CaLuAgTe₃ (Imm2, orthorhombic) by r2SCAN => volume 29.9 Å³ per atom
LaNF (C2/m) by r2SCAN+rVV10 => volume 15.3 Å³ per atom
BaEu2(BO3)2 (C2) by r2SCAN => volume 15.6 Å³ per atom
Ir3Ge7 (Im-3m) by r2SCAN => volume 16.5 Å³ per atom
monoclinic TbO(OH) by r2SCAN => volume 11.2 Å³ per atom
LuYCl₆ (R3, rhombohedral) by r2SCAN0 => volume 31.2 Å³ per atom
AgRuF₆ (R3̄, rhombohedral) by r2SCAN => volume 14.7 Å³ per atom
CsCrBr3 (I4/mcm) by r2SCAN+U+rVV10 => volume 30.1 Å³ per atom; vs experiment: CsCrBr3 (P63mc): volume = 32.44 Å³/atom (diffraction)
NiRe₂O₆ (P4₂/mnm, tetragonal) by r2SCAN => volume 10.3 Å³ per atom
LuNi (Cmcm, orthorhombic) by r2SCAN => volume 18.4 Å³ per atom
SrCaFeOsO₆ (P2₁, monoclinic) by r2SCAN => volume 11.8 Å³ per atom
RbCuF₄ (P4/mmm, tetragonal) by r2SCAN => volume 14.8 Å³ per atom
CuMn₃Se₄ (I4̄2m, tetragonal) by r2SCAN+rVV10 => volume 23.1 Å³ per atom
LiSmO₂ (P2₁/c, monoclinic) by r2SCAN => volume 11.8 Å³ per atom
alpha-ZrNI by r2SCANh => volume 25.1 Å³ per atom
ordered FeSe₁.₅S₀.₅ (Pm, monoclinic) by r2SCAN => volume 15.7 Å³ per atom